A neutral Li interstitial in beta-InGaO₃ (periodic cell with 30 atoms) was studied in PBE+D3, where its computed widest gap near the Fermi level equals 1.335 eV and its computed gap between filled and empty levels equals 0.000 eV. When undoped InGaO3 (β-Ga2O3 type, C2/m) is measured, the band gap is 3.3 eV (approximate).

Within r²SCAN, the neutral K vacancy in cubic potassium metatantalate (periodic cell with 35 atoms) is found to have a computed widest gap near the Fermi level of 2.659 eV and a computed gap between filled and empty levels of 0.000 eV. When undoped KTaO3 (perovskite, Pm-3m) is measured, the band gap is 3.6 eV.

A neutral Se-on-S antisite defect in Zn₄SeS₃ in P-43m, cubic (periodic cell with 32 atoms) was studied in PBE0@PBE, where its computed widest gap near the Fermi level equals 3.662 eV and its computed gap between filled and empty levels equals 3.662 eV.

A Mo dopant on a Ta site in TaVO₅ in Pnma, orthorhombic (substitution level 1/4) was studied in GGA-PBEsol, where its computed widest gap near the Fermi level equals 1.646 eV and its computed gap between filled and empty levels equals 0.000 eV.

Within GGA-PBEsol, a neutral F vacancy in a sheet of SrBiTe2F (20-atom cell) (remark: doubtful: the moment doesn't fit the electron count, so bands are partly filled on this k-mesh) is found to have a computed widest gap near the Fermi level of 0.591 eV and a computed gap between filled and empty levels of 0.000 eV.

An As dopant on a S site (next to 2 P) in AgTePS in Cc, monoclinic (12.5% As-doped) was studied in AM05, where its computed widest gap near the Fermi level equals 0.215 eV and its computed gap between filled and empty levels equals 0.000 eV.

Within GGA-PBE, the neutral Sc vacancy (site 1 of 3) in Sc₆InN₇ in Immm, orthorhombic (periodic cell with 28 atoms) is found to have a computed widest gap near the Fermi level of 1.003 eV and a computed gap between filled and empty levels of 0.000 eV.

Within r²SCAN, a Zr dopant on a Sc site (site 1 of 2) in YSc₄GaN₆ in P2/m, monoclinic (25% Zr-doped) is found to have a computed widest gap near the Fermi level of 0.494 eV and a computed gap between filled and empty levels of 0.000 eV.

rock-salt CsCl in Fm-3m was studied in LDA, where its computed widest gap near the Fermi level equals 4.618 eV and its computed gap between filled and empty levels equals 4.618 eV. Experiment gives CsCl (Pm-3m) a band gap of 8.3 eV.

Within HSE06@PBE, Mo₂Se₃Te in Pmm2, orthorhombic is found to have a computed widest gap near the Fermi level of 1.117 eV and a computed gap between filled and empty levels of 1.117 eV. Measurements on Mo2Se3Te (alloy, P63/mmc) find an optical gap of 1.42 eV (1 layer, photoluminescence peak).

Within LDA, lead zirconate titanate 50/50 (Pb₂ZrTiO₆) in Pm, monoclinic is found to have a computed widest gap near the Fermi level of 2.237 eV and a computed gap between filled and empty levels of 2.237 eV.

Within r²SCANh+D4, KCd₄P₃ in R-3m, rhombohedral ((0001) biaxial strain, ε∥ = -3%) is found to have a computed widest gap near the Fermi level of 0.929 eV and a computed gap between filled and empty levels of 0.929 eV.

A Cl dopant on an O site in pyrite-type magnesium dioxide (12.5% Cl-doped) was studied in HSE06@PBE (remark: doubtful), where its computed widest gap near the Fermi level equals 2.698 eV. Experiment gives MgO2 (Pa-3) an optical gap of 4.41 eV (nanostructure, UV-Vis absorption).

Within r²SCAN, a neutral H interstitial in Mg₂ZnO₃ in P-3m1, trigonal (periodic cell with 48 atoms) is found to have a computed widest gap near the Fermi level of 3.146 eV and a computed gap between filled and empty levels of 0.000 eV.

SnGeO₄ in Pmn2₁, orthorhombic was studied in HSE, where its computed widest gap near the Fermi level equals 2.504 eV and its computed gap between filled and empty levels equals 2.504 eV.

Within PBE0@PBE, GaAl₂N₃ in P3m1, trigonal is found to have a computed widest gap near the Fermi level of 4.969 eV and a computed gap between filled and empty levels of 4.969 eV. Experiment gives GaAl2N3 (alloy, P63mc) a band gap of 4.87 eV (film, optical transmittance and reflectance).

Within PBE0, Li2CdMn3O8 in R-3m is found to have a computed widest gap near the Fermi level of 3.667 eV, a computed gap between filled and empty levels of 3.667 eV and a largest spin moment on one atom of 2.702 μB.

A Sn dopant on an As site (next to 3 Ga and 1 In) in InGa₂Al₂As₅ in Cm, monoclinic (substitution level 1/15) was studied in MS2, where its computed widest gap near the Fermi level equals 0.530 eV and its computed gap between filled and empty levels equals 0.000 eV.

Within GGA-PBEsol, NaBiSe₂ in R3m, rhombohedral is found to have a computed widest gap near the Fermi level of 1.239 eV and a computed gap between filled and empty levels of 1.239 eV.

Within GGA-PBEsol, the neutral Sc vacancy in ScGaO₃ in R3c, rhombohedral (periodic cell with 40 atoms) is found to have a computed widest gap near the Fermi level of 3.510 eV and a computed gap between filled and empty levels of 0.000 eV.

HfZrSi₂O₈ in I-4m2, tetragonal was studied in r²SCAN, where its computed widest gap near the Fermi level equals 5.396 eV and its computed gap between filled and empty levels equals 5.396 eV.

Within GGA-PBEsol, a 2D sheet of Zr₃S₄Se₂ is found to have a computed widest gap near the Fermi level of 0.653 eV and a computed gap between filled and empty levels of 0.653 eV.

Within LDA, the neutral Se vacancy (site 1 of 6) in a sheet of BiSb₃Se₆ (periodic cell with 20 atoms) is found to have a computed widest gap near the Fermi level of 0.345 eV and a computed gap between filled and empty levels of 0.345 eV.

Within PBEsol+D3(BJ), a Sn dopant on a Ga site (site 1 of 2) in InGa₂Al₃As₆ in P1, triclinic (substitution level 1/4) is found to have a computed widest gap near the Fermi level of 0.378 eV and a computed gap between filled and empty levels of 0.000 eV.

Within PBE+D3(BJ), GeSiO₄ in Pmmm, orthorhombic is found to have a computed widest gap near the Fermi level of 2.762 eV and a computed gap between filled and empty levels of 2.762 eV.

Sc₄InAl₂GaN₈ in P2/m, monoclinic was studied in LDA, where its computed widest gap near the Fermi level equals 0.725 eV and its computed gap between filled and empty levels equals 0.725 eV.

P substituting for Te (next to 1 Mg and 3 Zn) in MgZn2Te3 in P3m1 (8.33% P) was studied in r²SCAN, where its computed widest gap near the Fermi level equals 1.847 eV and its computed gap between filled and empty levels equals 0.000 eV.

Within GGA-PBE, MgZn₅O₆ in P3m1, trigonal is found to have a computed widest gap near the Fermi level of 1.004 eV and a computed gap between filled and empty levels of 1.004 eV.

Within HSE, a Ta dopant on a W site (next to 3 S and 3 Se) in W₂S₃Se in P3m1, trigonal (substitution level 1/8) is found to have a computed widest gap near the Fermi level of 0.869 eV and a computed gap between filled and empty levels of 0.000 eV.

Within WC, tetragonal LaOCl in P4/nmm is found to have a computed widest gap near the Fermi level of 4.108 eV and a computed gap between filled and empty levels of 4.108 eV.

A neutral H interstitial in Sb₄S₃Te₃ in Cm, monoclinic (periodic cell with 30 atoms) was studied in PBE+D3(BJ), where its computed widest gap near the Fermi level equals 0.288 eV and its computed gap between filled and empty levels equals 0.000 eV.

Within GFN1-xTB (tight binding), the neutral Se vacancy (site 7 of 7) in W₂Mo₂Se₇Te in Pm, monoclinic (periodic cell with 24 atoms) is found to have a computed widest gap near the Fermi level of 0.244 eV and a computed gap between filled and empty levels of 0.244 eV.